DFT results

Q: What does GGA-PBE give for a vanadium dopant on a tungsten site in cubic Laves phase HfW2 (site fraction 1/16)?
A: The energy of substitution is 0.0 eV.

Q: What does GGA-PBE give for the rutile rhodium(IV) oxide(001) surface (6.2 Å thick film)?
A: The average nearest-neighbour interatomic distance is 1.897 angstrom, the distance between the top and bottom atomic planes of the slab is 4.792 angstrom and the shortest interatomic contact is 1.875 angstrom.

Task: estimate the GGA-PBE result for the rutile hafnium(IV) oxide(100) surface (P4_2/mnm, no. 136) (9.7 Å thick film).
Answer: electron affinity 3.5 eV
When HfO2 (phase not stated) is measured, the electron affinity is 2.5 eV.

Task: estimate the GGA-PBEsol result for TiSnGe4O12 (C2).
Answer: heat of formation -1.9 eV per atom

Q: What does GGA-PBEsol give for the (111) surface of simple cubic Ge (Pm-3m) (4.6 Å film)?
A: The work function φ is 3.7 eV.
Experimentally, Ge (Fd-3m) has a work function of 4.8 eV (single crystal, (111) face, photoelectric).

Task: estimate the PBE+SOC result for Al2As2GaP (Imm2, no. 44).
Answer: theoretical energy gap 1.4 eV

Task: estimate the GGA-PBE result for Al3InO6 (R3, no. 146).
Answer: a-axis lattice constant 5.002 angstrom and cell length c 13.45 angstrom

Task: estimate the RPBE result for the (110) surface of NiSi2 (Fm-3m) (11.5 Å film).
Answer: density of electronic states g(E) within roughly 0.2 eV on either side of the Fermi level 0.254 states/eV per atom

Task: estimate the GGA-PBE result for fluorite-type Al2Cu.
Answer: atomic volume 16 Å^3/atom
In the lab, Al2Cu (I4/mcm) shows a volume of 14.96 Å³/atom (diffraction).

Task: estimate the LDA (VWN) result for MoNbS2Se2 (P-6m2, no. 187) (remark: doubtful).
Answer: density of electronic states g(E) within roughly 0.4 eV on either side of the Fermi level 0.422 states/eV per atom

Task: estimate the r²SCAN result for the AsIn3NP(010) surface (Cm, no. 8) (4.0 Å thick film).
Answer: theoretical smallest valence-to-conduction band gap at the same k-point 2.120 eV

Task: estimate the r2SCAN+rVV10 result for a two-dimensional structure of MoO6W (Pmn2_1, no. 31) (2 ML).
Answer: cleavage energy 0.4 J m-2

Q: What does GGA-PBE give for a (11-20) thin film of CoPt (~8 Å thick ({110} of the parent cubic lattice))?
A: The a-axis lattice constant is 4.581 angstrom, the length of lattice vector b is 4.686 angstrom, the average nearest-neighbour interatomic distance is 2.542 angstrom and the thickness d from the bottommost to the topmost atom is 6.738 angstrom.

Q: What does GGA-PBEsol give for the point defect Cu_Mg in Cd3MgS2Se2 (Cmm2, no. 35) (site fraction 1/4)?
A: The theoretical maximum gap around the Fermi energy is 0.849 eV and the theoretical E_gap (HOMO-LUMO) is 0.000 eV.

Task: estimate the r²SCAN result for the neutral point defect Vac_Al in AlGaO6Sc2 (R3, no. 146) (40-atom supercell).
Answer: total spin moment per cell 3 μ_B and largest local spin magnetic moment μ_spin 0.485 μ_B

Q: What does PW91 give for Hf3O8V (C2/m, no. 12) (remark: doubtful)?
A: The density of electronic states g(E) within roughly 0.4 eV on either side of the Fermi level is 0.278 states/eV per atom and the spin polarization near the Fermi level is 98.54 %.

Task: estimate the rev-vdW-DF2 result for the neutral point defect W_Nb in Nb2W3 (I4/mmm, no. 139) (25-atom host supercell, W-rich regime) (remark: doubtful: it includes the strain energy of another functional's geometry).
Answer: E_f -0.1 eV

Task: estimate the GGA-PBEsol result for the B2FeNi(010) surface (Pmn2_1, no. 31) (15.3 Å thick film).
Answer: theoretical energy gap 0.0 eV

Q: What does HSE06@PBE give for the MgO2Zn(010) surface (C2/m, no. 12) (6.1 Å thick film)?
A: The electron affinity is 3.7 eV.

Task: estimate the DFT-LDA result for Sr2CuO2I2 (I4/mmm).
Answer: density of electronic states g(E) within roughly 0.2 eV on either side of the Fermi level 0.157 states/eV per atom

Q: What does WC give for a (001) film of CaAg (about 14 Å thick, with Au for the outermost Ag)?
A: The density of electronic states g(E) within roughly 0.2 eV on either side of the Fermi level is 0.603 states/eV per atom.

Task: estimate the GGA-PBE result for a neutral As vacancy (next to 1 Al and 3 Ga) in Ga4AlAs2Sb3 (R3m) (30-atom cell, from the pure elements).
Answer: E_f 2.7 eV

Task: estimate the GGA-PBEsol result for the neutral point defect O_i in Si3Sn2 (Cm, no. 8) (30-atom host supercell, Si-rich regime).
Answer: E_f -1.9 eV

Q: What does mBJ give for a neutral Sc vacancy in ScInN2 (R-3m) (28-atom cell)?
A: The theoretical maximum gap around the Fermi energy is 3.121 eV and the theoretical E_gap (HOMO-LUMO) is 0.000 eV.

Task: estimate the EAM (force field) result for the (010) surface of TiMo (Cmmm) (11.7 Å film).
Answer: specific surface energy 1.8 J m-2

Task: estimate the GGA-PBEsol result for the GePb(11-20) surface (P3m1, no. 156) (7.8 Å thick film).
Answer: theoretical energy gap 0.0 eV

Task: estimate the GGA-PBE result for the GeSiW(100) surface (Cmmm, no. 65) (7.0 Å thick film).
Answer: work function φ 4.4 eV

Task: estimate the GGA-PBEsol result for the B1 barium monosulfide(110) surface (15.7 Å thick film).
Answer: theoretical energy gap 1.6 eV
When bulk BaS (NaCl type, Fm-3m) is measured, the band gap is 3.81 eV (single crystal, 2 K, indirect, X conduction band to Γ valence band).

Q: What does PBE+D3(BJ) give for the neutral point defect Se_Ta (6-fold site) in NbSe2Ta2Te4 (Cm, no. 8) (27-atom supercell)?
A: The density of electronic states g(E) within roughly 0.4 eV on either side of the Fermi level is 0.414 states/eV per atom.

Q: What does GGA-PBEsol give for the point defect Bi_Sn in a sheet of PtSe4Sn (16.7% Bi-doped)?
A: The density of electronic states g(E) within roughly 0.4 eV on either side of the Fermi level is 0.122 states/eV per atom.

Task: estimate the GGA-PBEsol result for the delafossite CoO2Pd(11-20) surface (7.2 Å thick film).
Answer: work function φ 4.7 eV
In experiments on CoO2Pd (R-3m), the work function is 7.8 eV (single crystal, (0001) face, scanning tunnelling microscopy).

Task: estimate the SevenNet-l3i5+D3(BJ) (machine-learned potential) result for Ca4HfO12Sn3 (P-1, no. 2).
Answer: v_t (polycrystal) 3.725 km s⁻¹ and θ_D from elastic constants 530.8 K